- rhombohedral Fe2O3 (iron(III) oxide) (R-3c): AM05 N(E) within ~0.2 eV of E_F 0.849 states/eV per atom, spin polarization P close to the Fermi level -90.76 %, largest atomic spin magnetic moment 0.943 μ_B; vs expt.: ordered moment 4.9 μB (α, for Fe, 4.2 K)
- Ni2GeSi (Pmn21), (100) surface, 8.5 Å film: DFT (PBEsol) N(E) within ~0.2 eV of E_F 0.467 states/eV per atom
- IrAl3 (Pm-3m): DFT (PBEsol) N(E) within ~0.2 eV of E_F 0.268 states/eV per atom, ⟨v_F⟩ 9.436 10⁵ m/s
- cubic YB12 (yttrium dodecaboride) (Fm-3m), (001) facet, 3.7 Å slab: DFT (PBEsol) N(E) within ~0.2 eV of E_F 0.371 states/eV per atom
- monoclinic CrAsSe4 (P2/m), two-dimensional structure, layer count 1: rev-vdW-DF2 N(E) within ~0.2 eV of E_F 0.485 states/eV per atom, spin polarization P close to the Fermi level 25.85 %, largest atomic spin magnetic moment 2.348 μ_B
- TiOBr (Pmmn), sheet, 2 layers: rev-vdW-DF2 N(E) within ~0.2 eV of E_F 0.561 states/eV per atom
- trigonal TiTaAlC (P-3m1): DFT (PBE) N(E) within ~0.2 eV of E_F 0.282 states/eV per atom
- hcp Ag (P63/mmc), (0001) surface, 16.4 Å film: PBE+D3(BJ) N(E) within ~0.2 eV of E_F 0.297 states/eV per atom
- B2 HfRu (Pm-3m), (110) surface, 9.1 Å film: DFT (PBEsol) N(E) within ~0.2 eV of E_F 0.609 states/eV per atom
- PtInAl (F-43m): DFT (PBE) N(E) within ~0.2 eV of E_F 0.390 states/eV per atom, ⟨v_F⟩ 10.69 10⁵ m/s
- CsCl-type iron monoaluminide: LDA (VWN) N(E) within ~0.2 eV of E_F 1.089 states/eV per atom, ⟨v_F⟩ 3.217 10⁵ m/s, spin polarization P close to the Fermi level -65.23 %, largest atomic spin magnetic moment 0.682 μ_B; vs expt.: ordered moment 0 μB (for Fe)
- orthorhombic Ta2W (100) surface (Fmmm), 9.7 Å slab: DFT-LDA N(E) within ~0.2 eV of E_F 1.243 states/eV per atom
- RbLi4La (P6/mmm), (11-20) surface, 7.8 Å film: DFT (PBE) (remark: doubtful) N(E) within ~0.2 eV of E_F 0.791 states/eV per atom
- monoclinic Ni3Sn2Bi2 (110) surface (C2/m), 11.6 Å slab: DFT (PBEsol) N(E) within ~0.2 eV of E_F 0.481 states/eV per atom
- Ti2CN (P4/mmm), (110) surface, 10.7 Å film: DFT (PBE) N(E) within ~0.2 eV of E_F 0.321 states/eV per atom
- orthorhombic Fe3NiSi2 (010) surface (Amm2), 5.8 Å slab: DFT (PBEsol) N(E) within ~0.2 eV of E_F 0.713 states/eV per atom, spin polarization P close to the Fermi level -42.77 %, largest atomic spin magnetic moment 2.091 μ_B
- Rh (rhodium metal), (110) thin film, thickness: approx. 8 Å: DFT-LDA N(E) within ~0.2 eV of E_F 1.636 states/eV per atom
- L11 PtCu (R-3m), (11-20) surface, 5.5 Å film: DFT (PBE) (remark: doubtful) N(E) within ~0.2 eV of E_F 0.726 states/eV per atom
- hexagonal Ga2AuBi3 (11-20) surface (P6/mmm), 5.4 Å slab: DFT (PBE) (remark: doubtful) N(E) within ~0.2 eV of E_F 0.587 states/eV per atom
- tetragonal tungsten disilicide (001) surface (I4/mmm), 11.7 Å slab: rev-vdW-DF2 N(E) within ~0.2 eV of E_F 0.496 states/eV per atom
- tetragonal BaMg2Pb2 (P4/nmm): DFT (PBE) (remark: doubtful) N(E) within ~0.2 eV of E_F 0.219 states/eV per atom
- ZrSi2-type hafnium disilicide (110) surface, 10.7 Å slab: DFT (PBE) N(E) within ~0.2 eV of E_F 0.383 states/eV per atom
- orthorhombic FeCo (010) surface (Cmmm), 16.2 Å slab: DFT (PBE) N(E) within ~0.2 eV of E_F 0.912 states/eV per atom, spin polarization P close to the Fermi level -66.16 %, largest atomic spin magnetic moment 2.832 μ_B
- rock-salt indium(III) nitride (110) surface (Fm-3m), 11.7 Å slab: DFT (PBE) N(E) within ~0.2 eV of E_F 0.184 states/eV per atom